When GaIn2Sb3 (P3m1, trigonal) is calculated with revTPSS, the volume per atom is 33.0 A^3/atom.
We ran r2SCAN on Hg4S2SeTe (P3m1, trigonal) (remark: without LO-TO splitting) and found that its highest optical phonon frequency at Γ is 264 cm-1.
When CoAl (Pm-3m, cubic) (lattice fixed to that of SiCo) is calculated with PBEsol, the bulk modulus B0 is 265 GPa. Experimentally, unstrained CoAl (Pm-3m) has a bulk modulus of 162 GPa.
When ReNbS2Se2 (P3m1, trigonal) is calculated with PBE+D3(BJ), the calculated density is 7.324 g/cm^3, the nearest-neighbor distance averaged over all atoms is 2.467 Å, the unit cell dimension a is 3.317 Å, the lattice constant c is 11.93 Å and the average of the 6 shortest interatomic distances from the Nb site is 2.519 Å.
We ran r2SCAN on Zn2Co3O8 (P63mc, hexagonal) (-0.5% (0001) biaxial strain) and found that its calculated band gap is 0.43 eV.
When CoPtTe2 (P-3m1) is calculated with PET-OMat-S (machine-learned potential), the volume per atom is 19.9 A^3/atom.
When GaVCGe (P3m1) is calculated with PBEsol, the DOS within ~0.2 eV of EF is 0.601 states/eV per atom, the electron spin polarization in an energy window around EF is -18.71 % and the max. atomic spin moment ms is 1.401 μB.
We ran PBE on PdCo5Ge2Si (Amm2, orthorhombic) (lattice fixed to that of Pt5PdGe2Si) and found that its DOS within ~0.2 eV of EF is 1.075 states/eV per atom, its electron spin polarization in an energy window around EF is -73.75 % and its max. atomic spin moment ms is 1.405 μB.
When B3PAs2 (Imm2) (+2.4% biaxial strain in the (100) plane) is calculated with PBEsol+D3(BJ), the volume per atom is 13.2 A^3/atom.
When PdCo3 (P-6m2, hexagonal) is calculated with PBEsol, the magnetic moment is 1.33 Bohr magnetons per atom.
We ran r2SCAN+rVV10 on MoSn2S3Se3 (Cm) and found that its calculated density is 5.185 g/cm^3, its nearest-neighbor distance averaged over all atoms is 2.519 Å, its unit cell dimension a is 19.80 Å, its cell length b is 3.613 Å, its lattice constant c is 5.971 Å and its conventional unit cell angle β is 92.13 degrees.
We ran LDA on PdCo5 (P-6m2) and found that its DOS within ~0.2 eV of EF is 0.948 states/eV per atom, its electron spin polarization in an energy window around EF is -62.87 % and its max. atomic spin moment ms is 1.696 μB.
We ran PBEsol on Fe8TaHf3 (P3m1, trigonal) and found that its calculated band gap is 0.00 eV.
We ran PBE+U on a two-dimensional crystal of Cr4S3OBr4 (under an in-plane biaxial strain of +1%) and found that its calculated band gap is 1.04 eV.
We ran PET-MAD-S 1.6 (machine-learned potential) on NaCl-type HfC and found that its bulk modulus B0 is 220 GPa. Experimentally, HfC (Fm-3m) has a bulk modulus of 242 GPa (B1 NaCl, 298 K).
We ran MACE-MPA-0 (machine-learned potential) on Co6NbGe6 (P6/mmm, hexagonal) (remark: without LO-TO splitting) and found that its highest optical phonon frequency at Γ is 322 cm-1.